DFT results

According to PBE, AuAlO2 (R-3m) (at 3 GPa) has a unit cell dimension a of 2.853 Å, a length of lattice vector c of 18.83 Å, a ρ of 9.606 g/cm³, a mean nearest-neighbour (NN) spacing of 2.115 Å, a shortest bond length from O to its first coordination sphere of 1.913 Å and a maximum distance from O to its first-shell neighbors of 1.913 Å.
At the r²SCAN level, Zr5CN4 (C2/m) (+0.8% biaxial strain in the (100) plane) shows a unit cell dimension a of 10.79 Å, a b lattice parameter of 3.288 Å, a length of lattice vector c of 8.060 Å, a ρ of 7.011 g/cm³, a mean nearest-neighbour (NN) spacing of 2.285 Å and a shortest bond length from Zr to its first coordination sphere of 2.272 Å.
At the PBEsol level, CoNiIn2 (P4/mmm) (-1.6% biaxial strain in the (001) plane) shows a unit cell dimension a of 3.059 Å, a length of lattice vector c of 6.275 Å, a ρ of 9.819 g/cm³, a mean nearest-neighbour (NN) spacing of 2.668 Å, a shortest bond length from In to its first coordination sphere of 2.665 Å and a maximum distance from In to its first-shell neighbors of 2.679 Å.
According to PBE, Pr$_3$Co$_5$Ga (Imma, #74) has a unit cell dimension a of 6.724 Å, a b lattice parameter of 13.53 Å and a length of lattice vector c of 7.401 Å.
According to PBE+D3(BJ), LaAgSeTe (R3m, #160) (at 4 GPa) (remark: doubtful: the cells may differ in a second way, such as a distortion that only some of them made, so their differences needn't come from the stated change) has a unit cell dimension a of 4.715 Å, a length of lattice vector c of 15.61 Å, a ρ of 7.515 g/cm³, a mean nearest-neighbour (NN) spacing of 2.825 Å, a shortest bond length from Ag to its first coordination sphere of 2.767 Å and a maximum distance from Ag to its first-shell neighbors of 2.767 Å.
According to rev-vdW-DF2, lead dibromide (Pnma, #62) (-1% uniaxial strain along [100]) has a unit cell dimension a of 7.464 Å, a b lattice parameter of 4.478 Å, a length of lattice vector c of 12.99 Å, a ρ of 5.612 g/cm³, a mean nearest-neighbour (NN) spacing of 3.046 Å and a shortest bond length from Pb to its first coordination sphere of 3.045 Å. Experimentally, unstrained PbBr2 (orthorhombic, Pnma) has a density of 6.69 g/cm³ (298 K).
According to PBE, rhodium sesquioxide (R$\bar{3}$c, #167) (+1.6% biaxial strain in the (0001) plane) has a unit cell dimension a of 5.258 Å, a length of lattice vector c of 13.75 Å, a ρ of 7.679 g/cm³, a mean nearest-neighbour (NN) spacing of 2.064 Å, a shortest bond length from O to its first coordination sphere of 2.064 Å and a maximum distance from O to its first-shell neighbors of 2.090 Å. Measurements on unstrained Rh2O3 (corundum type, R-3c) find a = 5.11, c = 13.82 Å. Measurements on unstrained Rh2O3 (hexagonal, R-3c) find a density of 8.2 g/cm³ (298 K).
At the r²SCAN level, Ba2PdO3 (Immm) (-1.5% biaxial strain in the (001) plane) shows a unit cell dimension a of 3.786 Å, a b lattice parameter of 4.043 Å, a length of lattice vector c of 13.44 Å, a ρ of 6.928 g/cm³, a mean nearest-neighbour (NN) spacing of 2.262 Å and a shortest bond length from Pd to its first coordination sphere of 2.021 Å. In experiments on Ba2PdO3 (Immm), a = 3.836, b = 4.08, c = 13.335 Å (diffraction, on the paper's own axes).